Simulation summary

crystal	space group	functional	remark	result	experimental value
Li2Mg2Mn3As4	I-42m, no. 121	DFT-r2SCAN	-	largest local moment 4.23 μ_B; magnetization 0.00 T; energetic preference for ferromagnetism over the lowest-lying alternative ordering -265 meV per magnetic atom	-
Mn2Os	Pnma, no. 62	DFT-r2SCAN	-	largest local moment 3.44 μ_B; magnetization 0.00 T; magnitude of the spin polarization at the Fermi level 0.0 %; energetic preference for ferromagnetism over the lowest-lying alternative ordering -315.4 meV per magnetic atom	-
Y5Re2O12	C2/m, no. 12	DFT-PBE	-	largest local moment 0.18 μ_B; magnetization 0.00 T; energetic preference for ferromagnetism over the lowest-lying alternative ordering -9 meV per magnetic atom	-
YCu3Ni4O12	Im-3, no. 204	DFT-r2SCAN	-	largest local moment 0.90 μ_B; magnetization 0.25 T; magnitude of the spin polarization at the Fermi level 100 %; energetic preference for ferromagnetism over the lowest-lying alternative ordering 62 meV per magnetic atom	-
Mn2V2O9	Immm, no. 71	r2SCAN+U	the magnetic order is undecided	largest local moment 2.49 μ_B; magnetization 0.46 T; energetic preference for ferromagnetism over the lowest-lying alternative ordering 0.0 meV per magnetic atom	-
Li2VSiO5	P4/nmm, no. 129	DFT-r2SCAN	-	largest local moment 0.70 μ_B; magnetization 0.00 T; energetic preference for ferromagnetism over the lowest-lying alternative ordering -1 meV per magnetic atom	ordered moment = 0.63 μB (for V, at 1.44 K, by neutron diffraction, on a powder)
Cs3CoFeO5	Cmcm	r2SCAN+U	-	largest local moment 3.58 μ_B; magnetization 0.00 T; energetic preference for ferromagnetism over the lowest-lying alternative ordering -369 meV per magnetic atom	-
CoMnF4	Cm, no. 8	r2SCAN+U	-	largest local moment 4.27 μ_B; magnetization 0.00 T; energetic preference for ferromagnetism over the lowest-lying alternative ordering -14.3 meV per magnetic atom	-
GdRh2Al3	P6/mmm	DFT-r2SCAN	-	largest local moment 7.22 μ_B; magnetization 0.89 T; magnitude of the spin polarization at the Fermi level 17 %; energetic preference for ferromagnetism over the lowest-lying alternative ordering 22 meV per magnetic atom	-
RbFeCl4	R3	r2SCAN+U+rVV10	-	largest local moment 3.98 μ_B; magnetization 0.00 T; energetic preference for ferromagnetism over the lowest-lying alternative ordering -113 meV per magnetic atom	-
Li2MgMn3O8	R-3m, no. 166	DFT-r2SCAN	-	largest local moment 2.54 μ_B; magnetization 0.00 T; energetic preference for ferromagnetism over the lowest-lying alternative ordering -0.7 meV per magnetic atom	Li2MgMn3O8 (P4332): net moment = 0.643 μB/atom (roughly, at 1.8 K, by magnetisation measurements, on a polycrystal); Li2MgMn3O8 (cation-ordered cubic spinel, P4332): ordered moment = 3 μB (powder, for Mn, 1.8 K, SQUID magnetisation isotherm up to 7 T)
Li6CoOF6	I4/mmm, no. 139	r2SCAN+U	-	largest local moment 2.54 μ_B; magnetization 0.00 T; energetic preference for ferromagnetism over the lowest-lying alternative ordering -76 meV per magnetic atom	-
MnZn3	C222	DFT-PBE	-	largest local moment 3.49 μ_B; magnetization 0.00 T; magnitude of the spin polarization at the Fermi level 0.0 %; energetic preference for ferromagnetism over the lowest-lying alternative ordering -33 meV per magnetic atom	MnZn3 (α): ordered moment = 2.5 μB (for Mn, neutron diffraction)
Sc2NiGa3	P6_3/mmc, no. 194	DFT-r2SCAN	-	largest local moment 0.27 μ_B; magnetization 0.12 T; magnitude of the spin polarization at the Fermi level 41 %; energetic preference for ferromagnetism over the lowest-lying alternative ordering 8 meV per magnetic atom	-
Na3LiMn2O6	C2/m, no. 12	r2SCAN+U	the magnetic order is undecided	largest local moment 2.68 μ_B; magnetization 0.60 T; energetic preference for ferromagnetism over the lowest-lying alternative ordering 0.0 meV per magnetic atom	-
Fe2OI4	C2/m	r2SCAN+rVV10	-	largest local moment 3.19 μ_B; magnetization 0.00 T; energetic preference for ferromagnetism over the lowest-lying alternative ordering -336 meV per magnetic atom	-
BeMnF4	Cmcm	r2SCAN+U	-	largest local moment 4.27 μ_B; magnetization 0.00 T; energetic preference for ferromagnetism over the lowest-lying alternative ordering -6 meV per magnetic atom	-
NaFeGeF7	Imma	DFT-r2SCAN	-	largest local moment 3.35 μ_B; magnetization 0.00 T; energetic preference for ferromagnetism over the lowest-lying alternative ordering -30 meV per magnetic atom	-
FeRuO4	I4_1md, no. 109	DFT-r2SCAN	-	largest local moment 3.62 μ_B; magnetization 0.00 T	-
Tm5Al2Sb	Fmmm, no. 69	DFT-r2SCAN	4f moments left out	largest local moment 0.12 μ_B; magnetization 0.05 T; magnitude of the spin polarization at the Fermi level 5 %	-
antiperovskite Co3ZnN	-	DFT-r2SCAN	-	largest local moment 1.18 μ_B; magnetization 0.81 T; magnitude of the spin polarization at the Fermi level 35 %; energetic preference for ferromagnetism over the lowest-lying alternative ordering 42 meV per magnetic atom	-
Ca2V3O5	P4_2, no. 77	DFT-PBEsol	-	largest local moment 1.81 μ_B; magnetization 0.00 T; energetic preference for ferromagnetism over the lowest-lying alternative ordering -291 meV per magnetic atom	-
KAu2CrF6	P-31m, no. 162	r2SCAN+U	-	largest local moment 2.40 μ_B; magnetization 0.00 T; energetic preference for ferromagnetism over the lowest-lying alternative ordering -1 meV per magnetic atom	-
Ag2UCl6	P321, no. 150	r2SCAN+rVV10	-	largest local moment 1.90 μ_B; magnetization 0.00 T; energetic preference for ferromagnetism over the lowest-lying alternative ordering -1.3 meV per magnetic atom	-
akaganeite (FeO(OH))	I4/m, no. 87	r2SCAN+U	-	largest local moment 3.88 μ_B; magnetization 0.00 T; energetic preference for ferromagnetism over the lowest-lying alternative ordering -194 meV per magnetic atom	FeO(OH) (Pnma): ordered moment = 3.64 μB (for Fe, at 65 K, by neutron diffraction, on a powder); FeO(OH) (α, goethite, Pnma): saturation magnetisation = 0.0025 T (298 K, approximate, weak ferromagnetism of antiferromagnet)
CoH	P6_3/mmc, no. 194	DFT-PBE	-	largest local moment 1.27 μ_B; magnetization 1.18 T; magnitude of the spin polarization at the Fermi level 71 %; energetic preference for ferromagnetism over the lowest-lying alternative ordering 48 meV per magnetic atom	CoH (Fm-3m): ordered moment = 1.3 μB (powder, for Co)
TiNbFe4	F-43m, no. 216	DFT-r2SCAN	-	largest local moment 2.44 μ_B; magnetization 1.05 T; magnitude of the spin polarization at the Fermi level 3 %	-
MnFe3F12	C2/c, no. 15	r2SCAN+U	-	largest local moment 4.07 μ_B; magnetization 0.00 T; energetic preference for ferromagnetism over the lowest-lying alternative ordering -96 meV per magnetic atom	-
Lu3NiO6	Cmc2_1, no. 36	r2SCAN+U	-	largest local moment 1.87 μ_B; magnetization 0.28 T; energetic preference for ferromagnetism over the lowest-lying alternative ordering 3 meV per magnetic atom	-
Rb2NiPdF6	P4/mmm, no. 123	r2SCAN+U	-	largest local moment 1.73 μ_B; magnetization 0.00 T; energetic preference for ferromagnetism over the lowest-lying alternative ordering -222 meV per magnetic atom	-
Rb2Tl3Mo2I11	Cm, no. 8	DFT-r2SCAN	-	largest local moment 2.23 μ_B; magnetization 0.00 T; energetic preference for ferromagnetism over the lowest-lying alternative ordering -44 meV per magnetic atom	-
MnSc4S5	I4/m, no. 87	r2SCAN+rVV10	-	largest local moment 4.14 μ_B; magnetization 0.00 T; magnitude of the spin polarization at the Fermi level 0.0 %; energetic preference for ferromagnetism over the lowest-lying alternative ordering -10 meV per magnetic atom	-